Simulation summary

formula  symmetry  case  expt.  theory  result
CdIr2Se4  Fd-3m  -  -  DD-r2SCANH with spin-orbit coupling  difference between the lowest direct and fundamental band gaps (E$_{dir}$ − E$_g$) in DD-r2SCANH 0.03 eV
Mg$_{17}$HgSi$_9$  #146  -  -  DFT-r2SCAN  net magnetic moment μ 0.00 μB/atom
Sc5Cu12Al12  I-43m  start: r²SCAN  -  G0W0@r2SCAN  hot-electron lifetime at 2 eV (G0W0) 6.3 fs; electron inelastic mean free path λ at 2 eV in the G0W0 approximation 1.2 nm; τ$_h$ at 2 eV (G₀W₀) 8.0 fs; hot-hole inelastic mean free path λ$_h$ at 2 eV from one-shot GW 1.8 nm; electron inelastic mean free path λ at 5 eV in the G0W0 approximation 0.3 nm
alpha-GeSe  Pnma  -  smallest direct gap 1.15 eV (single crystal, room-temperature absorption), density 5.6 g/cm³  HSEsol  calculated E$_g$ (direct) 1.28 eV; theoretical density 5.60 g/cm^3; E$_{hull}$ (compound itself excluded from the hull) 23 meV/atom
KZnAs(11-23)  #187  -  -  r2SCAN+rVV10  E$_{surf}$ 0.60 J/m2
NbRu4Ga3  Im-3m  spin-orbit: if heavy  -  phonons alone in r2SCAN, at 300 K  ρ$_{ph}$(300 K) 10.63 micro-ohm cm; electron λ$_{mfp}$ (300 K, r2SCAN, any SOC correction applied) 13.1 nm
In$_4$TeSe$_2$  #58  -  -  r2SCAN+rVV10  theoretical density 6.08 g/cm^3; E$_{hull}$ (compound itself excluded from the hull) 19 meV/atom; cohesive energy E$_c$ 3.12 eV atom⁻¹
LiCuAs  F-43m  (111) surface  -  DFT-PBEsol  E$_{surf}$ 0.85 J/m2
HgCd$_2$S$_3$  #119  -  -  r2SCAN+rVV10  theoretical density 5.73 g/cm^3; E$_{hull}$ (compound itself excluded from the hull) 18 meV/atom; cohesive energy E$_c$ 2.68 eV atom⁻¹
Hf4TaMo7  R-3m  spin-orbit: if heavy  -  Eliashberg theory (on r2SCAN's linear response, with PBEsol's spin-orbit correction)  T$_c$ from the isotropic Eliashberg equations using r2SCAN with any SOC correction applied 0.0 K; r2SCAN superconducting critical temperature from the anisotropic Eliashberg equations with any spin–orbit coupling (SOC) correction applied 0.0 K; electron-phonon mass enhancement parameter λ at the r2SCAN level, after any spin-orbit coupling correction 0.28; logarithmic average phonon frequency ω$_{log}$ in r2SCAN, including any spin-orbit correction 17.8 meV; electronic heat capacity coefficient calculated with r2SCAN, after any correction for spin-orbit interaction 18.14 mJ/(mol K²); λ × mean-squared phonon energy 116 meV²
Cu$_2$Pd$_3$O$_8$  #12  -  -  r2SCAN+U  ΔE$_f$ -0.54 eV atom⁻¹
Ti$_5$Sn$_3$  #193  -  -  DFT-r2SCAN  ΔE$_f$ -0.39 eV atom⁻¹
InSb$_2$S$_4$Cl  #12  -  -  r2SCAN, of the electrons alone, at long wavelengths  Δn 0.523; RI 2.344
Na$_2$Gd$_3$VW$_4$O$_{20}$  #82  -  -  DFT-r2SCAN  bulk modulus 91 GPa
beta-barium tetraborate  -  -  BaB4O7 (monoclinic, P21/c): density 3.57 g/cm³ (single crystal)  DFT-r2SCAN  theoretical density 4.55 g/cm^3; E$_{hull}$ (compound itself excluded from the hull) -13 meV/atom; cohesive energy E$_c$ 6.70 eV atom⁻¹
CaMg3BiSb2Te  R-3m  -  -  optB86b-vdW  theoretical density 4.74 g/cm^3; E$_{hull}$ (compound itself excluded from the hull) 35 meV/atom
Sn2GeTe3  Cmc21  -  -  r2SCAN+rVV10  net magnetic moment μ 0.00 μB/atom
rock-salt gallium nitride  -  -  GaN (P63mc): volume 11.52 Å³/atom (diffraction)  DFT-r2SCAN  cell volume per atom 9.4 A^3/atom
lithium gold aluminum arsenide (Li2AuAlAs2)  I-42d  (102) slab  -  DFT-r2SCAN  E$_{surf}$ 0.57 J/m2
oxygen difluoride (OF$_2$)  #41  -  -  HSE06+D3  calculated band gap E$_g$ 6.23 eV
copper monotelluride (CuTe)  #164  -  CuTe (Pmmn): formation enthalpy -23.6 kJ/mol (powder, 298 K, emf)  r2SCAN+D4  ΔE$_f$ -0.05 eV atom⁻¹
TaOCl$_3$  #176  -  -  r2SCAN+rVV10  elastic shear modulus 15 GPa; Young's modulus (Y) 36 GPa
YMg$_4$Zr$_4$  #139  -  -  DFT-r2SCAN  cell volume per atom 23.9 A^3/atom
MgGa$_5$O$_8$  #212  -  -  DFT-r2SCAN  elastic shear modulus 73 GPa; Young's modulus (Y) 193 GPa